First-principles data

* rhombohedral Ga2S3 [No. 166]: r2SCAN+D4 magnetization M 0.00 μ_B/atom
* monoclinic Sn5Pd5Nd3(100) surface [No. 12]: r²SCAN surface energy per unit area 0.93 J m-2
* MgMnF6 [R-3]: r2SCAN+U, at 300 K with vibrations mean atomic volume at room temperature including lattice vibrations from r2SCAN with a Hubbard U correction 12.05 A^3/atom
* cubic AlPdLi2 [No. 216]: r²SCAN formation enthalpy -0.51 eV/atom
* cubic Cd3CaSe4 [No. 215]: derived from HSE06, and from the study of doping limits (r2SCAN+rVV10, against HSE06's band edges) energy difference between the n-type and p-type doping limits 2.10 eV
* Y3Pt4Si4 [Immm]: r²SCAN density ρ 9.43 g/cm3, formation energy with respect to competing phases 9 meV per atom, cohesion energy 6.10 eV/atom, density of states at the Fermi level 0.56 per eV per atom
* Cd4TeS3 [I-42m]: r2SCAN+rVV10 cell volume per atom 27.2 A^3/atom
* hexagonal Ga3Nb2Ti3(21-30) surface [No. 193]: r²SCAN surface energy per unit area 2.23 J m-2
* cubic Pd7Np [No. 225]: r²SCAN density ρ 12.64 g/cm3, formation energy with respect to competing phases 15 meV per atom, cohesion energy 4.54 eV/atom, density of states at the Fermi level 0.31 per eV per atom
* spinel ZnGa2O4 [Fd-3m], (100) surface: r2SCAN+U surface energy per unit area 1.38 J m-2
* Sr24Sn3SiO32 [Pm-3m]: r2SCANh computed energy band gap 3.14 eV
* anti-ThCr2Si2-type BiGd2O2: r²SCAN A({001})/A_total from the Wulff construction 2.5 %
* UHfZr2N4 [R3m]: r²SCAN formation enthalpy -1.86 eV/atom
* Ca6AuIn2 [P-62m]: r²SCAN density ρ 3.89 g/cm3, formation energy with respect to competing phases 42 meV per atom, cohesion energy 2.80 eV/atom, density of states at the Fermi level 0.70 per eV per atom
* orthorhombic SrBaSb3 [No. 52]: r2SCAN+rVV10 magnetization M 0.00 μ_B/atom
* LiAsF6 [R-3]: r2SCAN+rVV10 (remark: or more) minimum energy separation to the next conduction band for states near the CBM 5.00 eV, vertical energy gap from the conduction band edge to the next band up 5.00 eV
* triclinic Ga2BaGeS6 [No. 1]: r²SCAN computed energy band gap 3.16 eV [experiment: Ga2BaGeS6 (R3): band gap 3.37 eV]
* monoclinic Fe3Sr8N8(11-1) surface [No. 12]: r²SCAN surface energy per unit area 0.74 J m-2
* orthorhombic Sn2CuCoSc2(011) surface [No. 26]: RPBE E_ads(C) from RPBE 1.12 eV
* tetragonal BeHgS2 [No. 122]: r²SCAN density ρ 5.92 g/cm3, formation energy with respect to competing phases 45 meV per atom, cohesion energy 3.23 eV/atom
* tetragonal BeZn4S5(312) surface [No. 82], against: water: band alignment in G0W0 (on r2SCAN's bands) ionization energy (G0W0) 7.45 eV, G0W0 driving force for photocatalytic hydrogen evolution at pH 7 0.86 eV, G0W0 driving force for oxygen evolution at pH 7 2.20 eV, G₀W₀ minimum band-edge margin for overall water splitting at neutral pH on the lowest-energy surface 0.86 eV
* trigonal GeSiTe3(10-12) surface [No. 162]: r2SCAN+rVV10 surface energy per unit area 0.29 J m-2
* orthorhombic WYB4 [No. 55]: HSE06 computed energy band gap 0.42 eV
* monoclinic In2BaP2(10-3) surface [No. 11]: r2SCAN+rVV10 surface energy per unit area 0.79 J m-2
* trigonal SrAs2O6 [No. 162]: HSE06 computed energy band gap 5.60 eV
* Ta2NbC3 [Immm], (103) surface: r²SCAN (remark: on (103), next to C and Ta) r2SCAN activation energy for dissociation of adsorbed H2 0.63 eV, dissociative adsorption barrier of gas-phase H2 (r2SCAN) 0.54 eV, adsorption energy ΔE_ads of H2 dissociated into neighboring fragments, calculated with r2SCAN 0.31 eV, transition-state energy E_TS for dissociative adsorption of H2 (r²SCAN) 0.54 eV
* trigonal Ga3Au4Sb3(01-13) surface [No. 156]: r²SCAN (remark: perhaps lowered by a distortion) surface energy per unit area 0.49 J m-2
* triclinic Mo8ZrSc15O48 [No. 1]: r²SCAN density ρ 4.52 g/cm3, formation energy with respect to competing phases 55 meV per atom, cohesion energy 6.50 eV/atom
* orthorhombic Mn2Si [No. 62]: r²SCAN largest site-resolved magnetic moment 3.03 μB, μ_0M_s 1.72 T, magnitude of the spin polarization at the Fermi level 35 %, ferromagnetic stabilization energy relative to the lowest competing magnetic order 11 meV per magnetic atom
* Nb3AlC [Pm-3m]: r²SCAN (remark: the magnetic order is undecided) magnetization M 0.22 μ_B/atom
* hexagonal Cr5N6 [No. 193], interstitial phosphorus atom: r2SCAN+U binding energy of an extra phosphorus atom to the host lattice 0.63 eV, volume change on inserting one P atom 15.1 Å³, M_tot(host cell + one P atom) − M_tot(host cell) 3.07 μB
* tetragonal ScMg6LiO8 [No. 123]: HSE06 computed energy band gap 5.99 eV